Computed values

triclinic C2H2BClF3N in P-1, No. 2 (under 0.5 GPa pressure) was studied in r2SCAN+D3(BJ), where its calculated band gap equals 5.05 eV. PuNi5 in P6/mmm (+0.5% biaxial strain in the (0001) plane) was studied in MACE-MPA-0 (machine-learned potential), where its total energy per atom referenced to zero strain equals 0.577 meV per atom and its mean in-plane normal stress in the tension-positive convention equals 1.343 GPa. Within PET-OMat-S (machine-learned potential), cubic VMnFeGa in F-43m, No. 216 (+2.4% [111] uniaxial strain) is found to have a total energy per atom referenced to zero strain of 5.806 meV per atom and a σ (uniaxial, tension positive) of 6.332 GPa. orthorhombic Mo2Ga3Si in Fdd2, No. 43 (with the lattice vectors of V2Ga3Si) was studied in DFT (PBEsol), where its density of states N(E) averaged over approximately EF ± 0.4 eV equals 0.390 states/eV per atom. Within HSE06 hybrid DFT, Al2B4As3PSb2 in Cm is found to have a min. Sb–1NN distance of 2.244 Å and a maximum distance from Sb to its first-shell neighbors of 2.277 Å. Within vdW-DF-cx, monoclinic YInCl6 in C2/c, No. 15 (remark: doubtful) is found to have a harmonic mean of the directional hole effective masses of 2.019 m_e. trigonal RbAlSe2O8 in P-3m1, No. 164 (under 16 GPa pressure) was studied in optB88-vdW, where its electron effective mass equals 0.55 m_e. Within r2SCAN meta-GGA, Cr3Ir in Pm-3n (-1.5% biaxial strain in the (001) plane) is found to have a crystallographic density Dx of 12.04 g/cc, a mean nearest-neighbour distance of 2.331 Å, a min. Ir–1NN distance of 2.546 Å and a maximum distance from Ir to its first-shell neighbors of 2.584 Å. Within DFT (PBEsol), monoclinic Zr2TiPd2Ni2As4 in Pm, No. 6 (ε_biax = -3% in the (001) plane) is found to have an optical reflectivity at a wavelength of 589 nm of 53.98 %, a n(589 nm) of 3.433, a 589 nm extinction coefficient of 3.192, a n(193 nm) of 1.925 and a 193 nm extinction coefficient of 2.163. Within DFT-LDA, CoRu2Sb in Fm-3m is found to have an enthalpy of formation of 0.17 eV/atom. Within r2SCAN+D3(BJ), trigonal Ti3VS3Se5 in P3m1, No. 156 (+3% [1-100] uniaxial strain) is found to have a density of states N(E) averaged over approximately EF ± 0.4 eV of 0.369 states/eV per atom, a spin polarisation near the Fermi level of 12.43 % and a maximum local spin moment of 1.212 μ_B. ZrMo7 in P4/mmm was studied in PET-MAD-S 1.6 (machine-learned potential), where its G_VRH equals 84.39 GPa, its VRH-averaged elastic modulus E equals 217.7 GPa, its elastic stiffness c11 equals 284.9 GPa, its elastic stiffness c12 equals 142.3 GPa, its elastic stiffness c13 equals 96.97 GPa and its elastic stiffness c33 equals 310.6 GPa. tetragonal Rb2Sc2P2S in I4/mmm, No. 139 was studied in DFT (PBEsol), where its enthalpy of formation equals -1.02 eV/atom. monoclinic Bi2Te3 in P21/m, No. 11 was studied in optB88-vdW, where its calculated band gap equals 0.79 eV. In experiments on Bi2Te3 (R-3m), the band gap is 0.21 eV. rhombohedral PbZnSSe in R-3m, No. 166 was studied in SCAN+rVV10 (remark: doubtful: it includes the strain energy of another functional's geometry), where its enthalpy of formation equals -0.51 eV/atom. orthorhombic Ta2Nb3Ag in Cmmm, No. 65 was studied in HSE06 hybrid DFT, where its enthalpy of formation equals 0.17 eV/atom. Within DFT (PBEsol), tetragonal BaMnAs2 in I4/mmm, No. 139 (under 1.5 GPa pressure) is found to have an atomic volume of 22.7 Å³ per atom. Within PET-MAD-S 1.6 (machine-learned potential), Y3GaAl3P7 in R3m (remark: without LO-TO splitting) is found to have a highest optical phonon frequency at Γ of 450 cm-1. Within DFT (PBEsol), hexagonal SrCuPb in P63/mmc, No. 194 is found to have a density of states N(E) averaged over approximately EF ± 0.2 eV of 0.836 states/eV per atom. Within DFT (PBEsol), tetragonal SrPt2As in I-42d, No. 122 is found to have an enthalpy of formation of -0.61 eV/atom. Within AM05, hexagonal TaZrSe2 in P63/mmc, No. 194 is found to have a density of states N(E) averaged over approximately EF ± 0.2 eV of 0.949 states/eV per atom. Within CHGNet 0.3.0 (machine-learned potential), tetragonal NaCaIrH6 in P4/nmm, No. 129 is found to have an atomic volume of 10.9 Å³ per atom. Within SG4, trigonal RbGaBiH in P3m1, No. 156 is found to have an elastic stiffness c44 of 12.27 GPa, a VRH Poisson's ratio of 0.258, a vL (polycrystal) of 2.683 km/s, a transverse acoustic velocity vT in polycrystalline form of 1.532 km/s and a Debye temperature ΘD from the average sound velocity of 168.7 K. Within MACE-MPA-0+D3(BJ) (machine-learned potential), Ca3Al2O6 in I4/mmm is found to have a bulk modulus B of 146 GPa. Within HISS, trigonal Nb3Fe8Zn in P3m1, No. 156 (remark: not the ground state) is found to have a calculated band gap of 0.00 eV. Within CHGNet 0.3.0+D3(BJ) (machine-learned potential), orthorhombic ordered Cd0.6Hg0.4S in Imm2, No. 44 (ε_biax = +1.5% in the (001) plane) is found to have a total energy per atom referenced to zero strain of 1.236 meV per atom and a mean in-plane normal stress in the tension-positive convention of 0.501 GPa. CdHg2S2Se in R3m (-2.25% biaxial strain in the (0001) plane, other dimensions held) was studied in HSE06 hybrid DFT, where its calculated Eg (direct) equals 0.693 eV, its total energy per atom referenced to zero strain equals 11.79 meV per atom and its mean in-plane normal stress in the tension-positive convention equals -3.100 GPa. orthorhombic ordered Sn0.5Si0.5Pb3 in Amm2, No. 38 was studied in PET-OMAD-S (machine-learned potential), where its atomic volume equals 28.0 Å³ per atom. Within r2SCAN meta-GGA, tetragonal La2Pd3CuGa4 in P-4m2, No. 115 (-2.4% [100] uniaxial strain, lateral dimensions fixed) is found to have a σ (uniaxial, tension positive) of -4.004 GPa. Co4Ge in C2/c (no spin) was studied in HISS (remark: doubtful: it includes the strain energy of another functional's geometry), where its total energy with respect to the ferromagnetically initialised solution equals 1307 meV per Co atom. tetragonal Ba2CoAuN in P4/mmm, No. 123 was studied in PBEsol+DMFT, where its maximum dynamically screened moment of a d shell in the paramagnetic state equals 1.133 μ_B, its largest instantaneous d-shell magnetic moment equals 1.822 μ_B and its quasiparticle mass enhancement equals 2.871. Within DFT-LDA, cubic Mo2CoGe in F-43m, No. 216 is found to have an atomic volume of 13.5 Å³ per atom.